Crystal	Symmetry	Case	Theory	Remark	Result	experiment
GdRu2Si	Cmcm	-	r²SCAN	the magnetic order is undecided	site magnetic moment (max.) 7.07 μB; Js 0.00 T; unsigned degree of spin polarisation at EF 0.00 %; energetic preference for ferromagnetism over the lowest-lying alternative ordering -3 meV per magnetic atom	-
Sr3Al2N4	Pnna	-	r²SCAN	-	ΔEf -1.2 eV atom⁻¹	-
As2BeGe	Pna21	hydrogen at an interstitial site	r²SCAN, against HSE06's band edges	-	depth of the donor charge transition level from the CBM 0.51 eV; defect acceptor level above the valence band edge 0.58 eV; ionization energy of the deepest defect level, measured from the nearer band edge 0.51 eV; formation energy of interstitial H⁺ with the Fermi level at the valence band maximum 1.63 eV	-
N2OSr4	P2/m	-	r²SCAN	the magnetic order is undecided	magnetic moment per atom 0.0 μB per atom	-
molybdenum phosphide (Mo3P)	I-42m	-	r²SCAN+rVV10	-	volume per atom 14 Å3/atom	volume = 14.46 Å³/atom (173 K, diffraction)
Ni7Pd intermetallic	Fm-3m	hydrogen at an interstitial site	r²SCAN	-	binding energy of a single interstitial H atom -0.09 eV; excess volume of the cell with one added H atom over the pristine cell 2.4 Å3	-
Al5C3N	P63/mmc	-	r²SCAN+rVV10	-	magnetic moment per atom 0.0 μB per atom	-
hafnium tantalum carbide (HfTaC2)	R-3m	-	r²SCAN	-	K0 294 GPa	-
NiCd4 intermetallic	Im-3m	-	revTPSS	-	magnetic moment per atom 0.0 μB per atom	-
Sc5Se4Te4	C2/m	-	r²SCAN+rVV10	-	volume per atom 27 Å3/atom	-
strontium lutetium oxide (SrLu2O4)	Pnma	-	r²SCAN	-	volume per atom 14 Å3/atom	-
Ag4Cd2Al3	R3m	partner: Al(111)	a learned potential, on a structure that it relaxed and DFT didn't	-	work of adhesion to Al(111) from a machine-learning potential (structure relaxed with the potential, not with DFT) 1.58 J/m2	-
ZrTa11Ge24	C222	-	r²SCAN	-	ΔEf -0.2 eV atom⁻¹	-
AgBi2Te4	C2/m	-	RPBE	on (001)	zero-charge potential calculated with the RPBE functional 0.48 V; double-layer capacitance (RPBE) 14.2 μF/cm²	-
nickel osmium silicide (Ni23OsSi8)	P4/mmm	-	r²SCAN	-	K0 242 GPa	-
strontium aluminum germanide (SrAl2Ge2)	P-3m1	-	r²SCAN	-	ΔEf -0.5 eV atom⁻¹	-